IrMgO₄ [No. 13] by DFT (r2SCAN) => largest atomic moment 0.87 μB, magnetisation 0.00 T, lead of parallel spins over the best other order -135 meV per magnetic atom
(170) WTiB surface [No. 63] by DFT (r2SCAN) => surface energy 3.31 J/m2
NiGeTeO₆ [No. 163] by r2SCAN+U (on a learned potential's structures, which DFT didn't relax again where its forces were small, with any size correction from that potential's own relaxations) (remark: here with no correction for the supercell's size) => migration barrier for O by vacancies in all three directions 2.85 eV
Hf2InC MAX phase [P63/mmc], (0001) surface by DFT (r2SCAN) => adsorption energy of whole H2O in r2SCAN -1.00 eV
Nb₂BaRb₂O₇ [No. 12] by DFT (r2SCAN) => density 5.41 g/cm³, energy above competing phases -31 meV/atom, cohesive energy 5.88 eV/atom
MoSr₃O₆ [No. 148] by hybrid DFT (HSE06) => theoretical band gap 4.01 eV
ferroelectric perovskite TiCdO₃ [No. 33] by hybrid DFT (HSE06) => theoretical band gap 3.98 eV; vs observed: TiCdO3 (phase not stated): band gap 2.8 eV
Tb2MnIr3 [P63/mmc] by DFT (r2SCAN) (remark: 4f levels left out) => theoretical band gap 0.00 eV
(10-12) Er₅Ge₃C surface [No. 193] by DFT (r2SCAN) => surface energy 1.15 J/m2
Nb₂TiZnO₈ [No. 8] by hybrid DFT (HSE06) => theoretical band gap 3.77 eV
Y2Ag5Al5 [Pmmm] by DFT (r2SCAN) => formation energy -0.35 eV/atom
Zn₁₅CdSi₈O₄₀ [No. 1] by DFT (r2SCAN) => volume 13.7 Å³/atom
Ti₂CrO₅ [No. 2] by r2SCAN+U+rVV10 => shear modulus 93 GPa, Young's modulus 243 GPa
Mn2TaSe6 [P-31m] by DFT (r2SCAN) => formation energy -0.74 eV/atom
SnSb₂Te₄ [No. 166] by r2SCAN+rVV10 => volume 32.9 Å³/atom; vs observed: volume 31.94 Å³/atom (diffraction)
Zr3GeO8 [I-42m] by hybrid DFT (HSE06) => theoretical band gap 5.74 eV
(131) NiPrGe₂ surface [No. 63] by DFT (r2SCAN) => adsorption energy of O by r2SCAN -1.02 eV, adsorption energy of C by r2SCAN 2.94 eV, adsorption energy of C less that of O by r2SCAN 3.96 eV
(311) Cu₄MgY surface [No. 216] by DFT (r2SCAN) => adsorption energy of H by r2SCAN -0.78 eV, adsorption energy of CH3 by r2SCAN 0.03 eV, adsorption energy of H less that of CH3 by r2SCAN -0.81 eV
beta-ZrSi, dilute limit of Os doping by DFT (r2SCAN) => heat of solution of Os 0.38 eV, heat of solution of Os at saturation 1.14 eV, change of volume by one atom of Os 7.3 Å³, binding energy of Os with a vacancy -0.46 eV
SrMg3Ga2 [C2/m] by DFT (r2SCAN) => density 3.45 g/cm³, energy above competing phases 15 meV/atom, cohesive energy 2.41 eV/atom, states at Fermi level 0.34 per eV per atom
Pt₈MgCa₃ [No. 166], elements: metals by DFT (r2SCAN) => energy of the cheapest swap of two unlike atoms -1.90 eV
ZnCuAgSiTe₄ [No. 82], neutral vacant Ag site (Vac_Ag), Ag-rich by r2SCAN+rVV10 => formation energy 0.26 eV
Sm2(SeO3)3 [P-1] by DFT (r2SCAN) (remark: 4f moments left out) => net magnetic moment 0.00 μB/atom
WHgO₄ [No. 15] by hybrid DFT (HSE06) => theoretical least direct gap 4.00 eV